Calculations on a two-dimensional crystal of tantalum(IV) telluride with DFT (LDA) yield a ΔEf of -0.18 eV per atom. With DFT-PBE, we obtain for Be4SSe3 in P-43m (biaxial ε∥ = -2%, (111) plane) (remark: without LO-TO splitting) a highest phonon wavenumber at q = 0 (without LO–TO splitting) of 632 cm-1. Calculations on pyrochlore Y2Hf2O7 in Fd-3m with DFT-PBEsol yield a mean atomic volume of 12.7 Å³/atom. With DFT-r2SCAN, we obtain for Mo4Ti in R-3m a mean atomic volume of 16.2 Å³/atom. With HSE03, we obtain for HfO6Sr2Zr in P4/mmm (in the Ba2HfZrO6 lattice) a calculated band gap of 4.69 eV. Calculations on Fe2MnPt3 in P2/m with DFT-PBE yield a ρ of 14.52 g/cc, an average nearest-neighbour interatomic distance of 2.649 Å, an a of 4.641 Å, a unit-cell parameter b of 2.781 Å, a c-axis lattice parameter of 6.671 Å and a β (conventional cell) of 92.54 degrees. Calculations on cubic perovskite BaRuO3 in Pm-3m with DFT-r2SCAN yield a spin polarization near the Fermi level of -52.22 %. Calculations on TaTiMo2 in P2/m with DFT-PBE yield a ⟨d⟩ from the Ti site to its 8 NNs of 2.774 Å. With DFT-r2SCAN, we obtain for GeN8Si3SnZr in R3m a mean atomic volume of 10.3 Å³/atom. With DFT-PBEsol, we obtain for Ge3O8Ti in C2/m a static relative permittivity of 24.9. Calculations on a sheet of MoO3 (-2% biaxial strain in its plane) with DFT-PBEsol yield an E_vac − E_VBM of 8.37 eV. Calculations on GaIn2P3 in I-4m2 (biaxial ε∥ = -3%, (001) plane) with DFT-PBEsol (remark: without LO-TO splitting) yield a highest phonon wavenumber at q = 0 (without LO–TO splitting) of 358 cm-1. Calculations on Al3As2P in P3m1 with GFN1-xTB (tight binding) yield an elastic stiffness c44 of 26.39 GPa, a Poisson's ratio (Voigt–Reuss–Hill average) of 0.303, a hardness (Vickers, empirical estimate) of 4.688 GPa, a longitudinal sound speed in the polycrystalline material of 5.708 km s⁻¹, a transverse sound velocity vt of the polycrystalline aggregate of 3.037 km s⁻¹ and a Debye temperature from elastic constants of 363.2 K. When O3PdSr2 (Immm) is measured, the volume is 15.10 Å³/atom (diffraction). With DFT-PBE, we obtain for O3PdSr2 in Immm a mean atomic volume of 15.5 Å³/atom. Calculations on NbP2Ta in Imm2 with DFT (LDA) yield a ΔEf of -1.06 eV per atom. With PBE+D3(BJ), we obtain for ReSTe in P-3m1 a density of states within about 0.2 eV of the Fermi energy of 0.672 states/eV per atom, a Hill shear modulus of 16.38 GPa, a Hill-averaged Young's modulus of 44.74 GPa, an elastic stiffness c11 of 143.2 GPa, an elastic stiffness c12 of 16.29 GPa and an elastic stiffness c13 of 30.36 GPa.